crystal  space group  theory  remark  E_f [eV per atom]  expt.
Sn1 Ta1 Zr2  Cmcm, #63  AM05  doubtful: it includes the strain energy of another functional's geometry  -0.3  -
Cu1 Ge1 Y2  Amm2, #38  LDA  doubtful: it includes the strain energy of another functional's geometry  -0.6  -
Pd5Ge2Si3  P4/mmm  PET-OMAD-S (machine-learned potential)  -  -0.4  -
Au1 Co1 Sn2  P3̄m1, #164  HSE06  doubtful: it includes the strain energy of another functional's geometry  0.0  -
Au2 Ba1  P6/mmm, #191  r2SCAN  -  -0.8  -
HgSc4Sb4S  R3m  PET-OMat-S (machine-learned potential)  -  -0.4  -
titanium dioxide(B)  C2/m, #12  r2SCAN  -  -3.4  TiO2 (P42/mnm): formation enthalpy -943.9 kJ/mol (298 K, CODATA review of thermochemical data)
PtPbSe  Pca21  PBEsol  -  -0.4  -
SrPbF6  P312  PET-MAD-S 1.6 (machine-learned potential)  -  -2.9  -
Li2InAlSe2S2  C2  r²SCAN+D3(BJ)  -  -1.3  -
CaGd2InS  P4/mmm  MS0  not the ground state  -0.9  -
B2 Fe1 Ru1 Sr1  I4̄m2, #119  HSE06  -  -0.2  -
Ir1 Nb3 Pd2  P4/mmm, #123  PBEsol  -  -0.4  -
W3 Zn1  Pm3̄n, #223  BEEF-vdW  -  0.2  -
Al2 Co2 Ge1  P3̄m1, #164  LDA  -  -0.5  -
TaAu3  P4/mmm  PBEsol  -  -0.1  -
K2 S4 Zn1 Zr1  P2/m, #10  PET-MAD-S 1.6 (machine-learned potential)  -  -1.5  -
Bi1 In1 Pd3 Sn1  R3, #146  r2SCAN  -  -0.3  -
Au1 Br7 Pb1 Sn1  P1, #1  r2SCAN  -  -0.8  -
Au4 Mg1 Sn1  F4̄3m, #216  AM05  doubtful: it includes the strain energy of another functional's geometry  -0.2  -
Ir1 La1 Sn3  I4mm, #107  rMS-RPBEl  -  -0.6  -
Bi3 In1 Se6  R3m, #160  HSE06+D3(BJ)  -  -0.5  -
Mg2 Pb1 Se4 Sn1  Pmm2, #25  r²SCAN+rVV10  -  -1.0  -
Ru2 Ta1  Cmmm, #65  OFR2  -  -0.2  -